Computed values

DFT (r2SCAN) predicts that RbNaSeO3 (P-3m1) has a nearest neighbours (Se–O) of 1.70 Å, a nearest neighbours (Na–O) of 2.46 Å and a nearest neighbours (Rb–O) of 3.00 Å.
DFT (r2SCAN) predicts that Mg3Pd3Ga2 (Cmcm) has a formation energy of -0.58 eV/atom.
DFT (r2SCAN) predicts that Y10Ge3Se7 (C2/m) has a states at the Fermi level of 0.32 per eV per atom.
r2SCAN shifted to the HSE06 gap gives Na2LiAlAs2 (Cmce) a refractive index at 589 nm (along a) of 3.19, a refractive index at 589 nm (along b) of 2.95 and a refractive index at 589 nm (along c) of 3.13.
hybrid DFT (HSE06) predicts that Rb4LiAg3F12 (Im-3m) has a sizes of the largest moments within atomic spheres (Ag) of 0.89 μB and a sizes of the largest moments within atomic spheres (F) of 0.15 μB.
r2SCAN+SOC gives Pb2PdBr6 (P21/c) a valence spin splitting of 0.00 meV, a valence spin splitting coefficient α of 0.00 eV Å, a conduction spin splitting of 0.00 meV and a conduction spin splitting coefficient α of 0.00 eV Å.
r2SCAN+U predicts that RbVBP2O8(OH) (P21/c) has a hole mass (along b) of 10 m_e and a hole mass (along c) of 18 m_e.
DFT (r2SCAN) gives V2Mn4GeSi (P4/mmm) a formation energy of -0.30 eV/atom.
DFT (r2SCAN) gives Ca2Mg3Ag (P63/mmc) an interband ε2 (3 eV) of 3.8 and an interband ε2 (5 eV) of 3.5.
DFT (r2SCAN) gives CuNi2S3 (Fdd2) a formation energy of -0.38 eV/atom.
As measured, Ce6B2C3Br3 (P2/m) has a volume of 22.21 Å³/atom (diffraction). DFT (r2SCAN) predicts that Ce6B2C3Br3 (P2/m) has a volume of 22.0 Å³/atom.
hybrid DFT (HSE06) gives Ag3InBr8 (C2/m) a calculated band gap of 0.00 eV.
DFT (r2SCAN) predicts that SrNi4P6 (C2/c) has a nearest neighbours (Ni–P) of 2.18 Å, a nearest neighbours (P–P) of 2.20 Å and a nearest neighbours (Sr–Ni) of 2.70 Å.
DFT (r2SCAN) gives P2SeO7 (Pa-3) an energy above hull of 114 meV/atom, a cohesive energy of 4.50 eV/atom and a density of 3.10 g/cm³.
DFT (r2SCAN) predicts that Zr2CuSb (P21/m) has an electrons per atom (filled shells, Sb 5p) of 3.8 and a band centre from the Fermi level (filled shells, Sb 5p) of -3.70 eV.
r2SCAN+rVV10 predicts that K2CeCl8 (C2/m) has a formation energy of -1.91 eV/atom.
DFT (r2SCAN) gives zinc dichromate (P21) an energy above hull of 49 meV/atom, a cohesive energy of 4.52 eV/atom and a density of 2.92 g/cm³.
DFT (r2SCAN) gives aluminum vanadate (Cmcm) a shear modulus of 75.7 GPa, a Young's modulus of 188 GPa, a Poisson ratio of 0.24, a density of 3.65 g/cm³, a hydrostatic bulk modulus of 117 GPa and a universal anisotropy index of 0.36.
DFT (r2SCAN) predicts that yttrium dialuminide (P63/mmc) has a resistivity times mean free path along worst axis of 40.8 ×10⁻¹⁶ Ω m².
DFT (r2SCAN) gives Y2RhPt3In2 (P3m1) a colour CIELAB (L*) of 78, a colour CIELAB (a*) of -1, a colour CIELAB (b*) of 5 and a colour CIELAB (C*) of 5.
DFT (r2SCAN) predicts that Pd8PTe2 (C2/m) has a states at the Fermi level per eV per atom of its element (Pd 4d) of 0.33, a states at the Fermi level per eV per atom of its element (P 3p) of 0.35, a states at the Fermi level per eV per atom of its element (Te 5s) of 0.084 and a states at the Fermi level per eV per atom of its element (Te 5p) of 0.55.
r2SCAN+rVV10 gives AgVTe4 (C2/m) a largest spin moment within a sphere of 1.93 μB.
DFT (r2SCAN) predicts that YAlTeO6 (P-31c) has an electron density of states mass of 0.60 m_e, an effective density of conduction states at 300 K of 1.2e+19 per cm³, a distance to the next conduction band of 0.51 eV, a hole mass of 4.1 m_e, a hole density of states mass of 13 m_e and an effective density of valence states at 300 K of 1.2e+21 per cm³.
DFT (r2SCAN) predicts that Y2Ir4Ga3Sn (P-4m2) has an electrons per atom (filled shells, Ga 4p) of 2.3, a band centre from the Fermi level (filled shells, Ga 4p) of -3.55 eV, an electrons per atom (filled shells, Sn 5s) of 1.3, a band centre from the Fermi level (filled shells, Sn 5s) of -8.42 eV, an electrons per atom (filled shells, Sn 5p) of 2.5 and a band centre from the Fermi level (filled shells, Sn 5p) of -4.19 eV.
DFT (r2SCAN) predicts that TbErW2N6 (C2/c) has a mean electron effective mass of 1.60 m_e.
DFT (r2SCAN) gives Au5Zn3In (P63/mcm) a mean Bader basin volume (Au) of 20.2 Å³, a mean Bader basin volume (Zn) of 11.8 Å³ and a mean Bader basin volume (In) of 16.1 Å³.
DFT (r2SCAN) predicts that Pb2OsO5(OH) (Cm) has an electron mass (at 19° from the normal to the bc plane) of 1.2 m_e, an electron mass (along b) of 3.4 m_e and an electron mass (at 19° from c) of 6.2 m_e.
DFT (r2SCAN) predicts that PdPt2Sn4 (C2/m) has a mean Bader basin volume (Pd) of 19.6 Å³, a mean Bader basin volume (Pt) of 23.5 Å³ and a mean Bader basin volume (Sn) of 21.0 Å³.
r2SCAN+SOC predicts that BaSbAsO6 (P312) has a valence spin splitting of 19 meV and a conduction spin splitting of 0.00 meV.
r2SCAN+rVV10 gives Bi4Po3S3 (R3m) a volume of 31.0 Å³/atom.
DFT (r2SCAN) predicts that La2PdZn3 (Pmm2) has a nearest neighbours (Zn–Zn) of 2.56 Å, a nearest neighbours (Pd–Zn) of 2.65 Å, a nearest neighbours (La–Pd) of 3.18 Å and a nearest neighbours (La–Zn) of 3.18 Å.
DFT (r2SCAN) predicts that Y2AgGa2 (P4/mbm) has an interband ε2 (3 eV) of 9.5 and an interband ε2 (5 eV) of 8.8.